Calculations on InBP2 in P3m1, No. 156 (+3% uniaxial strain along [0001], other dimensions held) with revPBE yield an electronic density of states near the Fermi level (within about 0.2 eV) of 0.127 states/eV per atom, an E_strain of 12.07 meV atom⁻¹ and a tension-positive uniaxial stress of 6.164 GPa. With DFT (PBEsol), we obtain for YScGaN3 (yttrium scandium gallium nitride) in Imm2, No. 44 (at 10 GPa) an average electron effective mass of 0.33 m0. With rev-vdW-DF2, we obtain for Mn2BiBr (manganese bismuth bromide) in R3m, No. 160 a theoretical density of 7.365 g/cc, an average nearest-neighbour interatomic distance of 2.544 angstrom, a unit cell dimension a of 3.671 angstrom, a lattice parameter c of 23.11 angstrom and a Bi-site bond length averaged over the 3 nearest neighbours of 2.778 angstrom. Calculations on Ti4CoNiCu2 intermetallic in P4mm, No. 99 (+3.6% biaxial strain in the (110) plane) with DFT (PBEsol) yield a magnetization M of 0.14 Bohr magnetons per atom. With DFT (PBE), we obtain for Zr2HfCN2 in P-3m1, No. 164 an electronic density of states near the Fermi level (within about 0.2 eV) of 0.287 states/eV per atom. Calculations on In4GaAlN6 (indium gallium aluminum nitride) in Cm, No. 8 with DFT-LDA yield a formation energy from the elements of -0.64 eV atom⁻¹. With DFT (PBEsol), we obtain for VSiC2 in P3m1, No. 156 (+0.8% biaxial strain in the (0001) plane) an electronic density of states near the Fermi level (within about 0.2 eV) of 0.404 states/eV per atom, an E_strain of 1.574 meV atom⁻¹ and a direction-averaged in-plane stress σ_ip (positive for tension) of 3.132 GPa. Calculations on ordered Cd0.25Mg0.75S in P3m1, No. 156 with DFT (PBEsol) yield a formation energy from the elements of -1.23 eV atom⁻¹. Calculations on Li2IrFeO4 in R-3m (at 6 GPa) with DFT (PBE) (remark: doubtful: the run may have ended in a false, metastable or unconverged electronic or spin state) yield a magnetization M of 0.28 Bohr magnetons per atom. With DFT-LDA, we obtain for β-MoHg2O4 (+2.4% uniaxial strain along [001]) an orientationally averaged effective hole mass (harmonic average) of 0.770 m0. Calculations on CaMn2Sb2 (calcium manganese antimonide) in P-3m1, No. 164 with r2SCAN meta-GGA yield a lowest zone-center optical phonon frequency (negative if imaginary) of 64.53 cm-1. With GFN1-xTB (tight binding), we obtain for ordered Ga0.75Al0.25N in P3m1, No. 156 (+2% biaxial strain in the (0001) plane) an E_strain of 6.517 meV atom⁻¹ and a direction-averaged in-plane stress σ_ip (positive for tension) of 3.904 GPa. Calculations on PdPtGeSi in P4mm with AM05 yield an electronic density of states near the Fermi level (within about 0.2 eV) of 0.182 states/eV per atom and a mean carrier speed at the Fermi energy of 8.055 10⁵ m/s. Calculations on YLuAl2O6 (yttrium lutetium aluminum oxide) in P-3m1, No. 164 (+1% biaxial strain in the (0001) plane) with DFT (PBE) yield a unit cell dimension a of 3.453 angstrom, a lattice parameter c of 11.37 angstrom, a theoretical density of 5.857 g/cc, an average nearest-neighbour interatomic distance of 1.938 angstrom, a shortest O–X distance (X in the first shell) of 1.817 angstrom and a maximum first-shell bond length around oxygen of 1.993 angstrom. With DFT-LDA, we obtain for CaLaGaO4 (calcium lanthanum gallium oxide) in I4mm, No. 107 a theoretical band gap of 3.29 eV. Calculations on fluorite IrO2 with DFT-LDA yield an average volume per atom of 9.5 Å³ per atom. In experiments on IrO2 (P42/mnm), the volume is 10.68 Å³/atom (diffraction).